Simulation summary

Task: estimate the SevenNet-l3i5 (machine-learned potential) result for Ba4Sn2TiNbO12 (space group I4/mmm).
Answer: compression modulus 129 GPa

Task: estimate the DFT-PBE result for Co3Ir6Ag2Cu (space group Pm).
Answer: DOS within ~0.4 eV of EF 1.151 states/eV per atom, near-EF spin polarization -0.44 % and maximum site-projected spin moment 1.403 μ_B

Task: estimate the DFT-PBEsol result for the (11-20) Al2NP surface (space group P3m1) (6.9 Å slab).
Answer: electron affinity χ 3.81 eV

Q: What does hybrid DFT (HSE06) give for a sheet of Ga2TeSe (space group P-3m1) (3 layers)?
A: The calculated minimum direct energy gap is 1.595 eV.
In experiments on GaTe0.5Se0.5 (alloy, monoclinic, C2/m), the band gap is 1.8 eV (nanostructure, photoluminescence).

Q: What does DFT-PBE give for CoPtGeSi (space group Pmc21)?
A: The DOS within ~0.2 eV of EF is 0.242 states/eV per atom.

Task: estimate the hybrid DFT (HSE06) result for the (10-10) wurtzite indium(III) arsenide surface (14.9 Å slab).
Answer: ionization potential (IP) 5.21 eV
In experiments on InAs (F-43m), the ionisation energy is 5.31 eV (photothreshold).

Task: estimate the hybrid DFT (HSE06) result for ordered Ga0.25Al0.75As (space group Amm2).
Answer: calculated band-gap energy 1.98 eV
Measurements on Ga0.25Al0.75As (alloy, F-43m) find a band gap of 2.0 eV (300 K, indirect, Schottky barrier photoresponse).

Task: estimate the DFT-PBE result for substitutional Pd on the Au site (next to 2 Ag and 10 Au) in AgAu7 (space group Fm-3m) (sublattice concentration 1/28).
Answer: energy of substitution -0.28 eV

Task: estimate the DFT (LDA) result for a neutral missing Ga atom in zinc-blende gallium(III) arsenide (space group F-43m) (32-site supercell) (remark: doubtful).
Answer: net magnetic moment of the simulation cell (spin only) 0.000 μ_B and maximum site-projected spin moment 0.000 μ_B

Q: What does PW91 give for the (001) surface of Na4IrO4 (space group I4/m) (9.4 Å film)?
A: The E_vac − EF is 3.26 eV.

Task: estimate the DFT (r2SCAN) result for neutral interstitial Mo in ordered W0.5Mo0.5S2 (space group P-6m2) (24-site supercell) (remark: doubtful: the moment doesn't fit the electron count, so bands are partly filled on this k-mesh).
Answer: net magnetic moment of the simulation cell (spin only) 0.625 μ_B and maximum site-projected spin moment 0.286 μ_B

Q: What does PBE+D3(BJ) give for ordered SnSSe0.75Te0.25 (space group P3m1)?
A: The DOS within ~0.4 eV of EF is 0.164 states/eV per atom.